{"compound": "Bi3SbSeTe5", "system": "neutral Te vacancy (site 5 of 5) in a sheet, 20-atom cell", "method": "HSE06@PBE", "remark": "doubtful", "ionization potential (IP) [eV]": 5.10}
{"compound": "ZnSn2O3", "system": "atomically thin sheet", "method": "r2SCAN", "remark": "doubtful: it relaxed to a cell whose proportions differ from the given one's by over 8%", "ionization potential (IP) [eV]": 5.48}
{"compound": "rock-salt rubidium hydride(110) surface", "space_group": "#225", "system": "8.4 Å film", "method": "r2SCAN+rVV10", "ionization potential (IP) [eV]": 3.31}
{"compound": "CuPt-ordered AlGaAs2(11-20) surface", "system": "4.0 Å film", "method": "revPBE+D3(BJ)", "ionization potential (IP) [eV]": 5.19}
{"compound": "Zn2HgMgO4(11-20) surface", "space_group": "#156", "system": "8.4 Å film", "method": "r2SCAN", "ionization potential (IP) [eV]": 5.88}
{"compound": "In3P2As(100) surface", "space_group": "#119", "system": "6.4 Å film", "method": "PBE", "ionization potential (IP) [eV]": 5.07}
{"compound": "ZnGePAs(11-20) surface", "space_group": "#160", "system": "8.0 Å film", "method": "PBE", "ionization potential (IP) [eV]": 4.93}
{"compound": "HfZrO4 (HZO)", "space_group": "#113", "system": "(001)-oriented surface, 12.9 Å film", "method": "r2SCAN", "ionization potential (IP) [eV]": 5.92}
{"compound": "SiO2 (silica)", "space_group": "#20", "system": "(110)-oriented surface, 13.2 Å film", "method": "PBEsol", "ionization potential (IP) [eV]": 6.33, "lab value": "SiO2 (amorphous): ionisation energy = 9.4 eV"}
{"compound": "Ga3TeSe2", "system": "sheet", "method": "PBE", "ionization potential (IP) [eV]": 5.48}
{"compound": "ZnCdSe2(11-20) surface", "space_group": "#160", "system": "6.2 Å film", "method": "PBE", "ionization potential (IP) [eV]": 5.62}
{"compound": "ZrGeO4 (zirconium germanate)", "space_group": "#119", "system": "(100)-oriented surface, 7.6 Å film", "method": "r2SCAN", "ionization potential (IP) [eV]": 6.95}
{"compound": "BN (boron nitride)", "space_group": "#42", "system": "atomically thin sheet, 1 layer", "method": "optB88-vdW", "ionization potential (IP) [eV]": 6.11}
{"compound": "wurtzite SiGe", "space_group": "P63mc", "system": "(10-10) surface, 16.9 Å film, hydrogen-capped", "method": "PBE", "ionization potential (IP) [eV]": 4.31}
{"compound": "zinc-blende ZnS(110) surface", "system": "5.7 Å film", "method": "HSE06", "ionization potential (IP) [eV]": 6.67, "lab value": "ionisation energy = 7.5 eV ((110) face, photoemission)"}
{"compound": "Sc2O3", "system": "(0001) film, about 7 Å thick", "method": "HSE03", "ionization potential (IP) [eV]": 9.37}
{"compound": "BiTeI (bismuth telluroiodide)", "space_group": "#186", "system": "atomically thin sheet, 4 layers", "method": "r2SCAN+D4", "remark": "doubtful", "ionization potential (IP) [eV]": 4.52}
{"compound": "HfNF(110) surface", "space_group": "#216", "system": "9.1 Å film", "method": "AM05", "ionization potential (IP) [eV]": 4.82}
{"compound": "AlInSb2(11-20) surface", "space_group": "#156", "system": "4.5 Å film", "method": "WC", "ionization potential (IP) [eV]": 5.23}
{"compound": "hexagonal InGaO3", "space_group": "P63/mmc", "system": "(10-10) surface, 11.5 Å film", "method": "HSE06", "ionization potential (IP) [eV]": 7.00}
{"compound": "YNbO4", "space_group": "P2/c", "system": "(001) surface, 5.3 Å film", "method": "PW91", "ionization potential (IP) [eV]": 7.12}
{"compound": "Li2ScBiS4", "space_group": "C2/m", "system": "(010) surface, 7.6 Å film", "method": "PBEsol", "ionization potential (IP) [eV]": 5.55}
{"compound": "Ge4SSe3", "space_group": "#26", "system": "atomically thin sheet, 2 layers", "method": "LDA", "remark": "doubtful", "ionization potential (IP) [eV]": 4.57}
{"compound": "ZnHgTe2(11-20) surface", "space_group": "#160", "system": "4.4 Å film", "method": "PBEsol", "ionization potential (IP) [eV]": 5.22}
{"compound": "HgCdSTe(11-20) surface", "space_group": "#156", "system": "4.4 Å film", "method": "PW91", "ionization potential (IP) [eV]": 5.55}
{"compound": "ScGe2SbSe5", "space_group": "#156", "system": "atomically thin sheet, 1 layer", "method": "rev-vdW-DF2", "remark": "doubtful", "ionization potential (IP) [eV]": 6.35}
{"compound": "Sr2GaTaO6", "space_group": "I4/m", "system": "(100) surface, 5.5 Å film", "method": "r2SCAN", "ionization potential (IP) [eV]": 5.11}
{"compound": "CdPbSSe(11-20) surface", "space_group": "#160", "system": "8.0 Å film", "method": "PBE", "ionization potential (IP) [eV]": 4.93}
{"compound": "GaScN2(11-20) surface", "space_group": "#156", "system": "10.1 Å film", "method": "LDA", "ionization potential (IP) [eV]": 4.68}
{"compound": "rock-salt BaO", "space_group": "Fm-3m", "system": "(110) surface, 6.0 Å film", "method": "PBE+D4", "ionization potential (IP) [eV]": 2.49, "lab value": "BaO (Fm-3m): ionisation energy = 5 eV (photoemission threshold)"}
{"compound": "Ta2O5 (tantalum pentoxide)", "space_group": "#65", "system": "(110)-oriented surface, 11.1 Å film", "method": "PBE", "ionization potential (IP) [eV]": 6.51}
{"compound": "Zn2CdMgO4(11-20) surface", "space_group": "#156", "system": "8.2 Å film", "method": "LDA", "ionization potential (IP) [eV]": 6.10}